Formula & Space group & Case & Functional & Remark & Result & lab value \\
\hline
FeTlSe$_2$ & C2/m & uniaxial [010] strain of -1% & DFT-r2SCAN & not the ground state; doubtful & calculated bandgap energy 0.00 eV & unstrained FeTlSe2 (C2/m): band gap 0.68 eV (electrical conductivity vs temperature) \\
Sb$_3$Te$_4$ & R$\bar{3}$m & at p = 4.5 GPa & rev-vdW-DF2 & - & density of states within about 0.2 eV of the Fermi energy 0.472 states/eV per atom & - \\
Co$_5$MoNb$_6$ & Immm & - & DFT-r2SCAN & - & lattice parameter a 4.401 Å; b 6.204 Å; c lattice constant 13.18 Å; density 8.747 g/cc; ⟨d$_{NN}$⟩ 2.673 Å & - \\
Hf2Zr3N4 & P-3m1 & +1.5% biaxial strain in the (0001) plane & DFT (LDA) & doubtful: the average over energy may be far from the value at the Fermi level itself, and can even change the other way & density of states within about 0.2 eV of the Fermi energy 0.498 states/eV per atom & - \\
CdSnO3 & R-3c & +2% biaxial strain in the (0001) plane & TASK & - & calculated bandgap energy 2.10 eV & unstrained CdSnO3 (Pnma): optical gap 3.0 eV (at an unstated temperature) \\
Sn$_4$Co$_6$ZrSi$_2$ & P$\bar{6}$m2 & in the unit cell of ZrCo$_6$Ge$_4$Si$_2$ & DFT-PBEsol & - & ⟨d$_{NN}$⟩ 2.399 Å; Sn-site bond distance averaged over the first neighbor shell 2.479 Å & - \\
MgPb3SnTe5 & R3m & - & N12 & - & calculated smallest valence-to-conduction band gap at the same k-point 0.537 eV & - \\
Cu2InGaO4 & P-6m2 & - & DFT-PBEsol & - & mean atomic volume 12.3 Å3/atom & - \\